Calculated properties

crystal; space group; system; method; remark; result; measured
tetragonal intermetallic Cd7Sn; P4/mmm; -; DFT-PBEsol; -; electronic density of states near the Fermi level (within about 0.2 eV) 0.363 states/eV per atom; -
C15 TiCo2; -; -; EAM (force field); -; mean atomic volume 13.1 Å3/atom; volume 12.55 Å³/atom (diffraction)
orthorhombic tungsten molybdenum sulfide (W3MoS8); Imm2; [100] axis strained uniaxially by -1%; PBE+D3(BJ); -; "lattice parameter a 3.121 angstrom; lattice constant b 24.26 angstrom; cell length c 5.472 angstrom; crystal density 7.247 g/cc; average nearest-neighbor distance 2.400 angstrom; minimum first-shell distance around W 2.400 angstrom"; -
HfZr2N3; I4/mmm; -2% biaxial strain in the (100) plane; DFT-PBEsol; -; "cell length c 13.34 angstrom; crystal density 9.827 g/cc; average nearest-neighbor distance 2.212 angstrom; minimum first-shell distance around N 2.182 angstrom; maximum distance from N to its first-shell neighbors 2.261 angstrom; ε⊥ (normal to the (100) plane) 1.437 %"; -
tetragonal lead copper magnesium oxide (Pb2CuMgO4); P4/mmm; -; MACE-MPA-0 (machine-learned potential); -; mean atomic volume 16.6 Å3/atom; -
cubic magnesium cadmium aluminum oxide (MgCdAl4O8); F-43m; -; SevenNet-0 (machine-learned potential); -; mean atomic volume 10.3 Å3/atom; -
orthorhombic potassium lanthanum tin oxide (KLaSn2O6); Amm2; -; DFT-PBE; -; formation energy -2.11 eV atom⁻¹; -
hexagonal La2MoN2O2; P-6m2; at 6 GPa; WC; -; net magnetic moment μ 0.13 μ_B/atom; -
alpha-Si3N4; -; +1% (0001) biaxial strain; DFT-PBEsol; -; ε⊥ (normal to the (0001) plane) -0.557 %; -
indium nitride (InN); -; -; PET-OMAD-S (machine-learned potential); without LO-TO splitting; highest phonon wavenumber at q = 0 (without LO–TO splitting) 554 cm-1; InN (F-43m): highest zone-centre phonon 457 cm⁻¹ (film, Raman scattering)
orthorhombic hafnium zirconium titanium oxide (Hf2ZrTiO8); C222; +1.5% biaxial (001) strain at constant perpendicular cell length; hybrid DFT (HSE06); -; calculated Eg^dir 4.571 eV; -
hexagonal iron thallium sulfide (Fe3TlS3); P63/m; -; PET-OMat-S (machine-learned potential); -; formation energy -0.37 eV atom⁻¹; -
tetragonal GeTiO3; P4mm; -; GW (G0W0@PBE); -; calculated electronic band gap 3.04 eV; -
cubic HfO2; Fm-3m; -; DFT-PBEsol; -; "elastic tensor component C44 71.18 GPa; Hill-averaged Poisson ratio 0.304; longitudinal sound velocity vl (polycrystalline) 6.245 km/s; polycrystalline transverse sound velocity 3.313 km/s; Debye temperature (elastic) 504.1 K"; "HfO2 (P21/c): Debye temperature 484 K (polycrystal, from elastic constants, from sonic-resonance elastic moduli); HfO2 (phase not stated): Poisson's ratio 0.2"
Zr2NbV2Re; C2/m; +1.5% biaxial strain in the (010) plane; DFT-PBE; -; calculated electronic band gap 0.00 eV; -
CsAg3S2; C2/m; -; DFT (r2SCAN); -; calculated electronic band gap 0.75 eV; -
Cd3SeTe2; P3m1; -1% uniaxial strain along [0001]; bond-order (force field); -; "ΔE vs. the undeformed cell 0.537 meV/atom; uniaxial normal stress (compression negative) -0.552 GPa"; -
Co3InN; Pm-3m; spins alternating (111) planes; DFT (LDA); doubtful: it includes the strain energy of another functional's geometry; energy relative to the ferromagnetically initialized state 36.32 meV per Co atom; -
tetragonal indium gallium selenide (InGaSe2); I4/mcm; +2.4% [100] uniaxial strain, lateral dimensions fixed; DFT (LDA); -; "average nearest-neighbor distance 2.592 angstrom; minimum first-shell distance around In 3.104 angstrom; maximum distance from In to its first-shell neighbors 3.340 angstrom"; -
rhombohedral lanthanum yttrium aluminum oxide (LaYAl2O6); R32; -; WC; doubtful; hole effective mass (harmonic mean over directions) 0.983 m₀; -
Mn6SnBi; P-6m2; -2% biaxial strain in the (11-20) plane; PET-OMat-S (machine-learned potential); -; mean atomic volume 13.5 Å3/atom; -
rhombohedral niobium aluminum nitride (Nb4AlN5); R-3m; -; MACE-MPA-0 (machine-learned potential); -; "arithmetic mean of the Voigt and Reuss shear moduli 92.96 GPa; E_VRH 252.1 GPa; elastic tensor component C11 402.7 GPa; elastic tensor component C12 228.8 GPa; elastic tensor component C13 248.7 GPa; elastic tensor component C33 365.9 GPa"; -
monoclinic ZrRuGe2Si2; C2; [010] axis strained uniaxially by -2%; DFT-PBEsol; -; "ΔE vs. the undeformed cell 2.528 meV/atom; uniaxial normal stress (compression negative) -2.904 GPa"; -
orthorhombic intermetallic WMo2; Fmmm; -0.75% (001) biaxial strain; DFT-PBE; -; lowest ω_opt(Γ) (< 0 if imaginary) 126.5 cm-1; -
hexagonal copper selenide (CuSe); P63/mmc; NiAs-type starting geometry; PBE+D3(BJ); -; "crystal density 7.172 g/cc; average nearest-neighbor distance 2.563 angstrom; lattice parameter a 3.819 angstrom; cell length c 5.224 angstrom; closest interatomic contact involving copper 2.563 angstrom"; CuSe (α, klockmannite, P63/mmc): density 6.03 g/cm³ (directly measured density)
InGa3Al2P6; P3m1; -; DFT-PBE; -; "polycrystalline transverse sound velocity 3.545 km/s; Debye temperature (elastic) 419.9 K"; -
cubic BaTiO3; -; [001]–[110] shear strain: +0.75%; vdW-DF-cx; doubtful; hole effective mass (harmonic mean over directions) 1.115 m₀; -
hexagonal intermetallic RbLi4La; P6/mmm; [0001] axis strained uniaxially by -1%; MACE-MPA-0 (machine-learned potential); doubtful: it relaxed to a cell whose proportions differ from the given one's by over 8%; "ΔE vs. the undeformed cell 0.161 meV/atom; uniaxial normal stress (compression negative) -0.138 GPa"; -
monoclinic tantalum vanadium molybdenum oxide (TaVMoO8); Cm; at 5 GPa; DFT (r2SCAN); -; calculated Eg^dir 1.833 eV; -
antiperovskite Sc3InC; Pm-3m; -; DFT (r2SCAN); -; bulk modulus B0 103 GPa; -
monoclinic copper cadmium sulfide (CuCdS2); C2/m; -; DFT-PBEsol; -; "electronic density of states near the Fermi level (within about 0.2 eV) 0.336 states/eV per atom; average vF 5.386 10⁵ m/s"; -
Ga3AlP4; Cm; +2% biaxial strain in the (010) plane; DFT (r2SCAN); -; "hole effective mass (harmonic mean over directions) 0.260 m₀; ΔE vs. the undeformed cell 9.582 meV/atom; average in-plane stress (tensile positive) 3.763 GPa"; -